Calculated properties

La-Au compound LaAu₂ in P6/mmm, No. 191, non-spin-polarized by r2SCAN → compression modulus 81 GPa
LaRuAgP2 in P4/nmm, no spin by r2SCAN → compression modulus 95 GPa
BaSbO3 in Fm-3m, gap: HSE06, wavelength: 589, thickness: 500 by r2SCAN with independent particles and HSE06's gap, where absorption reaches 1 per μm (remark: by direct transitions alone, 1.23 eV above the indirect gap) → E(α = 1 μm⁻¹) 2.70 eV
CrCs₄P₂Te in P2/m, No. 10 by r2SCAN+rVV10 → ΔEf -0.69 eV/atom
arsenic(III) oxide in P1̄, No. 2 by r2SCAN+D4 → mean atomic volume 17.3 Å³/atom [expt.: As2O3 (P21/c): volume = 15.41 Å³/atom (diffraction)]
copper chloride CuCl₉ in R3̄, No. 148 by PBE → net spin moment 0.00 Bohr magnetons per atom
Sc-Ga compound Sc₅Ga₃ in Cmmm, No. 65 by r2SCAN → net spin moment 0.00 Bohr magnetons per atom
Fe₂RbSbTe₂ in Cmcm, No. 63 by PBE → net spin moment 0.00 Bohr magnetons per atom
SrPtGe in P213 by r2SCAN → net spin moment 0.00 Bohr magnetons per atom
beta-sodium disulfide in P6₃/mmc, No. 194 by r2SCAN+rVV10 → net spin moment 0.00 Bohr magnetons per atom
sodium ferrate in Cmcm, No. 63 by r2SCAN → maximum magnetic moment on an individual atom 1.26 μ_B, magnetic polarization J 0.00 T, energy advantage of parallel spin alignment over the best alternative arrangement -6.8 meV per magnetic atom
cobalt beryllium silicide Co₃Be₂Si in Immm, No. 71 by r2SCAN → D_calc 6.81 g cm⁻³, decomposition energy (negative if stable) -16 meV/atom, cohesive energy Ec 4.84 eV/atom, Fermi-level density of states 0.24 per eV per atom
LaSi2 in P6/mmm by anisotropic Eliashberg theory in PBEsol → superconducting critical temperature Tc (anisotropic Migdal–Eliashberg) 10.5 K [expt.: LaSi2 (I41/amd): superconducting temperature = 2.3 K (from the heat capacity)]
ruthenium beryllium silicide Ru₂BeSi in Fm3̄m, No. 225 by r2SCAN → ΔEf -0.56 eV/atom
Ba-Zn-Sn compound Ba₂Zn₃Sn in P6/mmm, No. 191 by r2SCAN → D_calc 5.38 g cm⁻³, cohesive energy Ec 2.34 eV/atom, Fermi-level density of states 0.72 per eV per atom
EuIn in Pm-3m by r2SCAN → net spin moment 0.00 Bohr magnetons per atom
K-In-Bi compound K₂InBi in I4₁cd, No. 110 by HSE06 → calculated energy band gap 0.67 eV
scandium tin niobium oxide ScSn₂NbO₆ in Pc, No. 7 by r2SCAN+rVV10 → mean atomic volume 13.8 Å³/atom
F₂KMoO in P4/mmm, No. 123 by r2SCAN → mean atomic volume 14.2 Å³/atom
α-platinum dioxide in P6₃mc, No. 186 by optB86b-vdW → net spin moment 0.00 Bohr magnetons per atom
lithium cobalt phosphate in Pnma, No. 62, element: Li by r2SCAN+U → average binding energy of the Li atoms 4.56 eV/atom, average voltage for complete lithium deintercalation 4.56 V, volume expansion on Li insertion, relative to the empty host 5.9 %, energy above competing phases after complete Li removal 53 meV/atom, average deinsertion voltage Vav (100% of Li removed) 4.56 V
F₂Fe₅NiO₆ in R3̄m, No. 166 by r2SCAN → net spin moment 0.43 Bohr magnetons per atom
rubidium sodium palladium hydride Rb₃NaPd₂H₄ in P2₁/m, No. 11 by DD-r2SCANH with spin-orbit coupling → offset of the lowest direct gap above the band gap computed with DD-r²SCANH 0.00 eV
bismuth manganite in P2₁/c, No. 14 by r2SCAN+U → mean atomic volume 12.3 Å³/atom
Gd3Mg5Ag in P-62m by PBE → elastic shear modulus 18 GPa, modulus of elasticity in tension 47 GPa
cubic cesium antimonide in Fm3̄m, No. 225 by PBE → D_calc 4.25 g cm⁻³, decomposition energy (negative if stable) 31 meV/atom, cohesive energy Ec 1.55 eV/atom [expt.: density = 4.4 g/cm³ (cubic)]
lanthanum silver cadmium telluride LaAgCd₂Te₄ in P3m1, No. 156 by HSE06 → calculated min. direct gap 1.80 eV
Cs-Cd-Tl compound Cs₅Cd₂Tl₁₀ in Amm2, No. 38 by r2SCAN+rVV10 → D_calc 7.47 g cm⁻³, decomposition energy (negative if stable) 12 meV/atom, cohesive energy Ec 1.94 eV/atom, Fermi-level density of states 0.20 per eV per atom
calcium magnesium nitride in P3̄m1, No. 164 by DD-r2SCANH → calculated energy band gap 4.01 eV [expt.: band gap = 3.2 eV (trigonal P-3m1, powder, 300 K, diffuse reflectance)]
cesium cadmium palladium fluoride Cs₂CdPdF₆ in Fm3̄m, No. 225 by r2SCAN → mean atomic volume 17.4 Å³/atom
LiCoVO4 in Imma by r2SCAN → mean atomic volume 9.9 Å³/atom
Gd2FeAl3 in R-3m by r2SCAN → D_calc 6.32 g cm⁻³, decomposition energy (negative if stable) 35 meV/atom, cohesive energy Ec 4.32 eV/atom, Fermi-level density of states 0.75 per eV per atom